First-principles data

Crystal & Symmetry & System & Theory & Result & expt. \\
\hline
NaPd3O4 (sodium palladium oxide) & Pm-3n, no. 223 & substitutional Cd impurity at the Na site, 1 out of 4 & PBE & lattice parameter along the a axis 5.754 Å; mean dopant–neighbour distance over the 8 closest atoms 2.444 Å; ΔV_atom/V_atom 1.396 % & - \\
SnPS3 & R-3, no. 148 & substitutional Tl impurity at the Sn site, 1 out of 6 & r2SCAN+rVV10 & lattice parameter along the a axis 6.561 Å; c 19.25 Å; mean dopant–neighbour distance over the 6 closest atoms 3.294 Å; ΔV_atom/V_atom -0.146 % & - \\
stannite-type Cu2ZnGeSe4 & - & - & r2SCAN & lattice parameter along the a axis 5.580 Å; c 11.20 Å & a = 5.606 Å (reported as stannite, Cu/Zn disorder likely, X-ray diffraction) \\
rock-salt HfN & - & - & PBE & lattice parameter along the a axis 4.542 Å; theoretical density 13.64 g/cm^3; nearest-neighbor distance averaged over all atoms 2.271 Å; avg. distance from Hf to its 6 NNs 2.271 Å & a = 4.52 Å (experimental value quoted from Structure Reports), density = 14 g/cm³ (theoretical density) \\
WMoP3As & Cm & - & PBE & lattice parameter along the a axis 8.681 Å; lattice parameter b 3.220 Å; c 7.564 Å; lattice parameter β (conventional cell) 118.6 degrees & - \\
GaAlAs2 (gallium aluminum arsenide) & Pmn2_1, no. 31 & - & r2SCAN & lattice parameter along the a axis 4.012 Å; lattice parameter b 8.023 Å; c 5.673 Å & - \\
Sr & Im-3m & - & PBEsol & lattice parameter along the a axis 4.670 Å; theoretical density 2.857 g/cm^3; nearest-neighbor distance averaged over all atoms 4.044 Å; avg. distance from Sr to its 8 NNs 4.044 Å & a = 4.87 Å (γ, cI2, above 605 °C), density = 2.52 g/cm³ (γ, bcc, high-temperature phase, actual measurement temperature unclear) \\
Mg2ZnO3 (magnesium zinc oxide) & P-3m1, no. 164 & substitutional N impurity at the O site (next to 3 Mg and 3 Zn), 1 out of 12 & PBE & lattice parameter along the a axis 3.029 Å; c 7.446 Å; mean dopant–neighbour distance over the 6 closest atoms 2.140 Å; ΔV_atom/V_atom 0.603 % & - \\
AlGaP2 (aluminum gallium phosphide) & P-4m2, no. 115 & - & PBE & lattice parameter along the a axis 3.892 Å; c 16.52 Å & - \\
WHfS4 (tungsten hafnium sulfide) & P-6m2, no. 187 & substitutional P impurity at the S site (next to 3 Hf), doped with 6.25% phosphorus & r2SCAN+D3(BJ) & lattice parameter along the a axis 3.336 Å; c 12.23 Å; mean dopant–neighbour distance over the 3 closest atoms 2.535 Å; ΔV_atom/V_atom -0.771 % & - \\
InGaAsSb & Pmm2, no. 25 & substitutional Zn impurity at the Ga site, -2.4% equibiaxial strain parallel to (100), a {100} plane of the underlying tetragonal lattice, Zn doping level 12.5% & PBEsol & lattice parameter along the a axis 4.223 Å; lattice parameter b 4.350 Å; c 5.977 Å; mean dopant–neighbour distance over the 4 closest atoms 2.521 Å; ΔV_atom/V_atom -0.398 % & - \\
Ta2Co intermetallic & I4/mcm, no. 140 & - & PBE & lattice parameter along the a axis 6.126 Å; c 4.978 Å; theoretical density 14.96 g/cm^3; nearest-neighbor distance averaged over all atoms 2.572 Å; avg. distance from Co to its 10 NNs 2.588 Å & a = 6.116, c = 4.969 Å (diffraction) \\
KPd2O3 (potassium palladium oxide) & R-3m, no. 166 & substitutional Ba impurity at the K site, 1 out of 8 & r2SCAN & lattice parameter along the a axis 6.159 Å; c 18.28 Å; mean dopant–neighbour distance over the 6 closest atoms 2.692 Å; ΔV_atom/V_atom 0.501 % & - \\
hcp Cd & P63/mmc & - & PBEsol & lattice parameter along the a axis 2.926 Å; c 5.628 Å; theoretical density 8.945 g/cm^3; nearest-neighbor distance averaged over all atoms 2.926 Å; minimum interatomic distance 2.926 Å & a = 2.97, c = 5.61 Å (hexagonal), density = 8.65 g/cm³ (distorted hexagonal) \\
anatase TiO2 & I41/amd & Hf substituting for Ti, 1 in 10 & PBEsol & lattice parameter along the a axis 3.792 Å; c 9.675 Å; mean dopant–neighbour distance over the 6 closest atoms 2.042 Å; ΔV_atom/V_atom 2.158 % & - \\
TiMoTe4 (titanium molybdenum telluride) & P-6m2, no. 187 & substitutional vanadium impurity at the Ti site, doped with 11.1% vanadium & rVV10 & lattice parameter along the a axis 3.690 Å; c 13.90 Å; mean dopant–neighbour distance over the 6 closest atoms 2.761 Å; ΔV_atom/V_atom -0.496 % & - \\
K5Cl3Br2 & R-3m, no. 166 & substitutional Sr impurity at the K site (site 3 of 3), doped with 6.67% strontium & PBEsol & lattice parameter along the a axis 4.540 Å; c 55.56 Å; mean dopant–neighbour distance over the 6 closest atoms 3.004 Å; ΔV_atom/V_atom 2.297 % & - \\
15R-SiC & - & substitutional P impurity at the Si site (site 3 of 5), 1 out of 20 & PBE & lattice parameter along the a axis 3.092 Å; c 37.85 Å; mean dopant–neighbour distance over the 4 closest atoms 1.844 Å; ΔV_atom/V_atom -0.510 % & - \\
Ti2N2ClBr & Pmm2, no. 25 & - & PBE+D3(BJ) & lattice parameter along the a axis 3.298 Å; lattice parameter b 3.925 Å; c 8.026 Å; theoretical density 3.822 g/cm^3; nearest-neighbor distance averaged over all atoms 2.174 Å; mean interlayer spacing ⟨d⟩ 8.026 Å & - \\
hexagonal Li3P & - & substitutional Si impurity at the P site, 1 out of 6 & PBE & lattice parameter along the a axis 4.248 Å; c 7.639 Å; mean dopant–neighbour distance over the 11 closest atoms 2.663 Å; ΔV_atom/V_atom 2.260 % & - \\
Ge3Sn3N8 & Pm, no. 6 & substitutional Al impurity at the Ge site (site 1 of 3), 1 out of 6 & PBEsol & lattice parameter along the a axis 8.427 Å; lattice parameter b 3.250 Å; c 8.463 Å; mean dopant–neighbour distance over the 4 closest atoms 1.880 Å; ΔV_atom/V_atom 0.744 % & - \\
L10 NiFe & P4/mmm, no. 123 & - & PBEsol & lattice parameter along the a axis 2.467 Å; c 3.534 Å; theoretical density 8.844 g/cm^3; nearest-neighbor distance averaged over all atoms 2.467 Å; minimum interatomic distance 2.467 Å & a = 2.533, c = 3.582 Å (tetrataenite, X-ray diffraction); NiFe (tetrataenite, P4/mmm): density = 8.275 g/cm³ (calculated from cell) \\
In2GaSe3 (indium gallium selenide) & P1, no. 1 & - & r2SCAN+D3(BJ) & lattice parameter along the a axis 6.809 Å; lattice parameter b 6.811 Å; c 8.616 Å & - \\
TiTaSi4 (titanium tantalum silicide) & P2/c, no. 13 & - & PBEsol & lattice parameter along the a axis 4.759 Å; lattice parameter b 8.564 Å; c 4.761 Å; theoretical density 6.723 g/cm^3; nearest-neighbor distance averaged over all atoms 2.522 Å; lattice parameter β (conventional cell) 119.7 degrees & - \\